First-principles data

When Mg3Pb5S8 (R3m) is calculated with r2SCAN-L, the calculated band gap is 1.1 eV.
When Ta4MoSi3C8 (P3m1) is calculated with PET-OMat-S (machine-learned potential), the shear modulus (VRH average) is 61.69 GPa, the Hill Young's modulus E_H is 167.2 GPa, the C11 is 301.0 GPa, the C12 is 116.8 GPa, the C13 is 130.1 GPa and the C33 is 390.7 GPa.
We ran rev-vdW-DF2 on SnMoS4 (Pmma) ((010) biaxial strain, ε = -0.8%) and found that its d_max from S to its first coordination shell is 2.676 angstrom and its strain perpendicular to the (010) plane is 0.362 %.
When LiCrO2 (C2/m) is calculated with HSE06, the magnetic moment is 0.0 μ_B/atom.
We ran PBEsol on Zr4Cu3 (I4/mmm) and found that its formation energy is -0.1 eV atom⁻¹.
When PbCdSn2TeSe3 (Fmmm) is calculated with PBEsol (remark: doubtful), the D(E) averaged from about 0.4 eV below to about 0.4 eV above E_F is 0.148 states/eV per atom.
We ran r2SCAN on Ni8Al2P (Immm) and found that its cell length a is 4.000 angstrom, its cell length b is 5.082 angstrom, its c-axis length is 12.11 angstrom, its calculated density is 7.478 g cm⁻³, its average nearest-neighbour interatomic distance is 2.283 angstrom and its shortest P nearest-neighbour distance is 2.122 angstrom.
We ran PET-OMat-S (machine-learned potential) on Rh4Ru5 (I4/mmm) and found that its mean atomic volume is 14 Å^3/atom.
We ran WC on Ti2Fe3Al (P4/mmm) (+1% uniaxial deformation along [001]) and found that its mean atomic volume is 12 Å^3/atom.
We ran PBEsol on MgPb2Zn3Te6 (P3m1) and found that its effective mass of electrons is 0.43 mₑ.
We ran PET-OMat-S (machine-learned potential) on PdBiSn (R3m) and found that its mean atomic volume is 25 Å^3/atom.
When YHfPt6 (P4/mmm) is calculated with PBEsol, the lowest zone-center optical phonon frequency (negative if imaginary) is 92.24 cm^-1.
When CsPuCO5 (P63/mmc) is calculated with PBEsol, the calculated density is 5.831 g cm⁻³, the average nearest-neighbour interatomic distance is 1.717 angstrom, the cell length a is 5.069 angstrom, the c-axis length is 12.00 angstrom and the average distance from the Cs site to its 12 nearest neighbors is 3.290 angstrom.
We ran PBEsol on Ni6Al5Pb (Cmmm) (remark: without LO-TO splitting) and found that its highest optical phonon frequency at Γ is 355 cm^-1.
As measured, C13H12N2O2 (P-1) has a = 6.737, b = 9.515, c = 10.495 Å (single crystal, 298 K, single-crystal X-ray diffraction, on the paper's own axes). We ran HSE06+D3 on C13H12N2O2 (P-1) ((001) biaxial strain, ε = +0.8%) and found that its cell length a is 6.691 angstrom, its cell length b is 9.049 angstrom, its c-axis length is 10.50 angstrom, its calculated density is 1.369 g cm⁻³, its average nearest-neighbour interatomic distance is 1.149 angstrom and its shortest C nearest-neighbour distance is 1.081 angstrom.
We ran LDA on Hf2ZrCo3 (P4/mmm) (remark: doubtful; without LO-TO splitting) and found that its highest optical phonon frequency at Γ is 195 cm^-1.
When stannite-type CuMn2InSe4 (I-42m) (+1% uniaxial deformation along [110]) is calculated with HSE06, the magnetic moment is 0.0 μ_B/atom.
When Ca2CrSbO6 (C2/m) (120° spiral magnetic order) is calculated with HSE06, the calculated band gap is 3.7 eV.
When LiLa2NbO6 (P21/c) is calculated with r2SCAN, the effective mass of electrons is 2.13 mₑ.
When CsMnBr3 (P63/mmc) ((0001) biaxial strain, ε = -1%) is calculated with PET-OMat-S (machine-learned potential) (remark: not the ground state), the ΔE vs. the undeformed cell is 0.598 meV/atom and the mean biaxial stress (tension positive) is -0.284 GPa.
When RhCo3 (Imm2) is calculated with r2SCAN, the magnetic moment is 1.6 μ_B/atom.
We ran TM on SnGe2C4Si (I-42m) (remark: doubtful: it includes the strain energy of another functional's geometry) and found that its configurational energy (I-4 ordering taken as zero) is -15.97 meV/atom.
We ran PBEsol on Cd2Hg4Se3Te3 (P3m1) and found that its calculated density is 7.224 g cm⁻³, its average nearest-neighbour interatomic distance is 2.714 angstrom, its cell length a is 4.471 angstrom, its c-axis length is 21.86 angstrom and its average distance from the Hg site to its 4 nearest neighbors is 2.742 angstrom.
We ran rev-vdW-DF2 on Mo2ZnC (R-3m) and found that its D(E) averaged from about 0.2 eV below to about 0.2 eV above E_F is 0.765 states/eV per atom and its ⟨v_F⟩ is 3.550 10⁵ m/s.
We ran r2SCAN on BaYMn4P4 (P4/mmm) (remark: doubtful; without LO-TO splitting) and found that its highest optical phonon frequency at Γ is 377 cm^-1.
We ran PBEsol on Rb2KAu3Sb2 (R-3m) (in the Rb2KAg3Sb2 lattice) and found that its calculated lowest direct band-gap energy E_dir is 1.149 eV.
When U2N2Te (I4/mmm) (applied [100]–[001] shear of +1.8%) is calculated with PBEsol+SOC, the magnetic moment is 0.7 μ_B/atom.
We ran rev-vdW-DF2 on CB4Cl6O (R3m) (at 1 GPa) and found that its effective mass of electrons is 2.91 mₑ.
When Zr3NiO (Cmcm) (-0.5% uniaxial deformation along [100]) is calculated with PBEsol, the mean atomic volume is 16 Å^3/atom.
We ran r2SCAN+D3(BJ) on NbMoS4 (R3m) and found that its mean atomic volume is 18 Å^3/atom.
When Ag2BiTlSe4 (C2/m) is calculated with PET-OMat-S (machine-learned potential), the compression modulus is 55 GPa.
When CuTa2O6 (Cmmm) is calculated with PBEsol, the formation energy is -2.3 eV atom⁻¹.